OFR2 predicts that GeLa2Rh3 in R-3m, No. 166 (remark: doubtful: it includes the strain energy of another functional's geometry) has a formation enthalpy of -0.84 eV/atom.

HSE06+D3(BJ) gives Cl2SSr2 in P-3m1, No. 164 a formation enthalpy of -2.65 eV/atom.

PET-OMAD-S (machine-learned potential) predicts that Al3NbV2 in C2/m, No. 12 has a formation enthalpy of -0.22 eV/atom.

BEEF-vdW gives Mg2Pt in I4/mcm, No. 140 a formation enthalpy of -0.67 eV/atom. In experiments on it, the formation enthalpy is -196 kJ/mol (at 298 K, by solution calorimetry).

SCAN+rVV10 gives CdGeK2S4 in I-4, No. 82 a formation enthalpy of -1.03 eV/atom.

MACE-MPA-0+D3(BJ) (machine-learned potential) gives CuK4P2S8 in P-1, No. 2 a formation enthalpy of -0.91 eV/atom.

r2SCAN predicts that Ba6Se5Te3Zr in Fmm2, No. 42 has a formation enthalpy of -2.06 eV/atom.

r2SCAN gives Ag3MoRu3Ta in P-6m2, No. 187 a formation enthalpy of 0.32 eV/atom.

LDA predicts that ordered In0.2Al0.8Sb in I-4m2, No. 119 has a formation enthalpy of -0.12 eV/atom.

mBEEF gives Ag4LaY in F-43m a formation enthalpy of -0.24 eV/atom.

MACE-MPA-0 (machine-learned potential) gives CoNbTa in Imma, No. 74 a formation enthalpy of -0.09 eV/atom.

PBEsol gives Al4As3InP2 in Imm2, No. 44 a formation enthalpy of -0.42 eV/atom.

rVV10 predicts that AsISrZn in R-3m, No. 166 has a formation enthalpy of -1.15 eV/atom.

WC gives Zr2Ag3Ge in Pmm2 a formation enthalpy of -0.24 eV/atom.

PBEsol predicts that GaRuSc in Imma, No. 74 has a formation enthalpy of -0.60 eV/atom.

RPA@r2SCAN predicts that C2HfSi in R3m, No. 160 has a formation enthalpy of -0.08 eV/atom.

PET-OMAD-S (machine-learned potential) gives ZrTaMo2 in Fm-3m a formation enthalpy of -0.03 eV/atom.

SCAN+rVV10 gives PbPtSeTe in Pmn2_1, No. 31 a formation enthalpy of -0.30 eV/atom.

mBEEF gives Al2Co3V in P4/mmm, No. 123 (remark: doubtful: it includes the strain energy of another functional's geometry) a formation enthalpy of -0.55 eV/atom.

SOGGA gives Ta3W2Ru in P4/mmm a formation enthalpy of -0.21 eV/atom.

PBEsol gives F6InNaRb2 in I4/m, No. 87 a formation enthalpy of -2.75 eV/atom.

r2SCAN predicts that As2CaSi in I-42d, No. 122 has a formation enthalpy of -0.70 eV/atom.

r2SCAN predicts that Li2LaYTe4 in P2/m has a formation enthalpy of -1.57 eV/atom.

HSE06 predicts that B4N2PAs in P3m1 has a formation enthalpy of -0.05 eV/atom.

LDA predicts that CuW2 in P-3m1, No. 164 has a formation enthalpy of 0.31 eV/atom.

rVV10 gives VSnPtSe6 in Cm a formation enthalpy of -0.39 eV/atom.

rSCAN gives In2H2I3Br in Fmm2 (remark: doubtful: it includes the strain energy of another functional's geometry) a formation enthalpy of -0.43 eV/atom.

BLYP gives NSc6Sn2 in P-3m1, No. 164 a formation enthalpy of -0.76 eV/atom.

AM05 predicts that Ga3PtSr in I4mm, No. 107 has a formation enthalpy of -0.66 eV/atom.

PBEsol predicts that Hf3TiCN3 in Immm has a formation enthalpy of -1.68 eV/atom.

PBEsol gives Al2B2GaN5 in Imm2, No. 44 a formation enthalpy of -1.00 eV/atom.

HSE06 predicts that Al3AsGaSb3 in R3m, No. 160 (remark: doubtful: it includes the strain energy of another functional's geometry) has a formation enthalpy of -0.33 eV/atom.